DFT (PBEsol) gives hexagonal calcium iridate (space group P6_322) an average DOS within approximately ±0.2 eV of the Fermi level of 0.551 states/eV per atom. OFR2 predicts that monoclinic Ni7 Zr2 (space group C2/m) has an average DOS within approximately ±0.2 eV of the Fermi level of 0.854 states/eV per atom. r2SCAN meta-GGA predicts that Zr3AlN (space group Cmcm) (+0.8% biaxial strain in the (010) plane) has an average DOS within approximately ±0.2 eV of the Fermi level of 0.517 states/eV per atom, a strain energy of 1.940 meV/atom and an average of the two in-plane principal stresses (tension taken as positive) of 2.266 GPa. HSE06 hybrid DFT predicts that Sc6MgZnO2 (space group Fm-3m) (+0.8% biaxial strain in the (110) plane) has an average DOS within approximately ±0.2 eV of the Fermi level of 0.418 states/eV per atom, a strain energy of 1.583 meV/atom and an average of the two in-plane principal stresses (tension taken as positive) of 1.788 GPa. As measured, B4 Mn3 (Immm) has an ordered moment of 0.44 μB (orthorhombic, for Mn, 4.2 K, Mn II site). DFT (PBEsol) gives orthorhombic B4 Mn3 (space group Immm) an average DOS within approximately ±0.2 eV of the Fermi level of 0.624 states/eV per atom, a spin polarization P close to the Fermi level of 18.07 % and a largest single-site spin moment (m_max) of 1.603 Bohr magnetons. r2SCAN meta-GGA gives monoclinic B4 Co1 Fe1 Ni2 (space group Pm) (uniaxial [100] strain of +3%, laterally clamped) an average DOS within approximately ±0.2 eV of the Fermi level of 0.427 states/eV per atom, a strain energy of 10.56 meV/atom and a stress along the uniaxial loading direction (positive for tension) of 13.89 GPa. r2SCAN meta-GGA predicts that tetragonal Au1 Ba1 Sn3 (space group I4mm) (-1% (001) biaxial strain) has an average DOS within approximately ±0.2 eV of the Fermi level of 0.221 states/eV per atom, a strain energy of 1.484 meV/atom and an average of the two in-plane principal stresses (tension taken as positive) of -0.835 GPa. MS-PBEl gives Rh7Ag (space group Fm-3m) an average DOS within approximately ±0.2 eV of the Fermi level of 1.440 states/eV per atom. r2SCAN meta-GGA gives tetragonal Ni3 Pt3 Si2 V1 (space group I-4m2) (at 6 GPa) an average DOS within approximately ±0.2 eV of the Fermi level of 0.446 states/eV per atom. r2SCAN+D3(BJ) predicts that PdV2Se6 (space group C2/m) has an average DOS within approximately ±0.2 eV of the Fermi level of 0.651 states/eV per atom. SOGGA predicts that orthorhombic Ga4 La3 (space group Immm) has an average DOS within approximately ±0.2 eV of the Fermi level of 0.784 states/eV per atom. optB88-vdW gives CsFe2P2 (space group I4/mmm) (on the lattice of CsFe2As2) an average DOS within approximately ±0.2 eV of the Fermi level of 1.024 states/eV per atom. DFT (PBEsol) gives orthorhombic Cd2 Se1 Sn2 Te3 (space group Cmmm) an average DOS within approximately ±0.2 eV of the Fermi level of 0.240 states/eV per atom. BEEF-vdW gives tetragonal Al1 Ni2 (space group I4/mcm) an average DOS within approximately ±0.2 eV of the Fermi level of 0.669 states/eV per atom. Experimentally, CrAs (orthorhombic MnP-type, Pnma) has an ordered moment of 1.7 μB (powder, for Cr, neutron diffraction). r2SCAN meta-GGA predicts that CrAs (space group I41md) has an average DOS within approximately ±0.2 eV of the Fermi level of 0.381 states/eV per atom, a Fermi velocity averaged over the Fermi surface of 3.595 10⁵ m/s, a spin polarization P close to the Fermi level of 96.35 % and a largest single-site spin moment (m_max) of 3.286 Bohr magnetons. AM05 gives monoclinic Ir1 O6 Sn1 Sr2 (space group C2/m) an average DOS within approximately ±0.2 eV of the Fermi level of 0.589 states/eV per atom, a spin polarization P close to the Fermi level of -29.43 % and a largest single-site spin moment (m_max) of 0.367 Bohr magnetons. AM05 gives orthorhombic Au1 Y1 (space group Cmcm) an average DOS within approximately ±0.2 eV of the Fermi level of 0.734 states/eV per atom and a Fermi velocity averaged over the Fermi surface of 3.723 10⁵ m/s. DFT-LDA gives cubic Bi1 In1 Ti6 (space group Pm-3) an average DOS within approximately ±0.2 eV of the Fermi level of 1.702 states/eV per atom. PBEsol+SOC predicts that V2AlB2 (space group Cmmm) has an average DOS within approximately ±0.2 eV of the Fermi level of 0.917 states/eV per atom, a largest single-site spin moment (m_max) of 0.407 Bohr magnetons and a largest orbital moment magnitude on any atom of 0.006 Bohr magnetons. GW (G₀W₀@PBEsol) gives cubic selenium (space group Pm-3m) an average DOS within approximately ±0.2 eV of the Fermi level of 0.465 states/eV per atom and a Fermi velocity averaged over the Fermi surface of 16.71 10⁵ m/s. HSE06 hybrid DFT predicts that tetragonal Ag2 Ta3 (space group I4/mmm) has an average DOS within approximately ±0.2 eV of the Fermi level of 0.474 states/eV per atom. DFT-LDA predicts that L12 TiPd3 (space group Pm-3m) (-3% (111) biaxial strain, out-of-plane dimension fixed) has an average DOS within approximately ±0.2 eV of the Fermi level of 0.518 states/eV per atom, a Fermi velocity averaged over the Fermi surface of 2.210 10⁵ m/s, a strain energy of 50.82 meV/atom and an average of the two in-plane principal stresses (tension taken as positive) of -20.85 GPa. r2SCAN+rVV10 predicts that Sc4AgNi2Mg (space group R-3m) has an average DOS within approximately ±0.2 eV of the Fermi level of 0.758 states/eV per atom. AM05 gives RuCu2 (space group Cmcm) an average DOS within approximately ±0.2 eV of the Fermi level of 0.991 states/eV per atom.